Computed values

With HSE, we obtain for BiInTe2 (space group R-3m) a Λ50 at 300 K (phonon BTE, HSE06) of 5.7 nm and a four-phonon scattering fraction for heat-carrying phonons at 300 K (BTE, HSE06) of 18.6 %.
Calculations on RbGe (space group I41/acd) with r²SCAN yield a volume of 34.8 A^3/atom. When RbGe (P-43n) is measured, the volume is 35.92 Å³/atom (296 K, diffraction).